Computed values

compound & space group & theory & volume [Å³/atom] & experiment \\
\hline
Y6RuSe5 & C2/m & HSE06 & 24.7 & - \\
K2MgO2 & Ibam & r²SCAN & 16.8 & - \\
Hf3BN2 & Immm & r²SCAN & 12.3 & - \\
K2SnSe3 & P-1 & r2SCAN+rVV10 & 32.6 & - \\
2H-SiC & P63mc & r2SCAN+rVV10 & 10.3 & volume = 10.34 Å³/atom (diffraction) \\
MgAuGa & P-62m & r²SCAN & 17.7 & volume = 17.62 Å³/atom (296 K, diffraction) \\
InSb-I & - & r2SCAN+rVV10 & 34.7 & volume = 34.12 Å³/atom (diffraction) \\
BaSb2O6 & Cmcm & r²SCAN & 13.4 & BaSb2O6 (P-31m): volume = 15.59 Å³/atom (294 K, diffraction) \\